sodium chloride (space group P6_3/mmc), started as wurtzite
functional: PET-OMat-S+D3(BJ) (machine-learned potential)
volume per atom: 26 Å3/atom
observed: NaCl (Fm-3m): volume 22.43 Å³/atom (298 K, diffraction)

Mg3Zn3W2N8 (space group Pm), +3% biaxial strain in the (001) plane, other dimensions held
functional: HSE06@PBE
calculated minimum direct band gap: 4.193 eV

Li4NaF5 (space group I4/mmm)
functional: DFT (PBEsol)
conduction-band effective mass: 0.83 mₑ

Mo2S3Te (space group P3m1)
functional: r2SCAN+rVV10
remark: doubtful: it includes the strain energy of another functional's geometry
ΔE_f: -0.8 eV per atom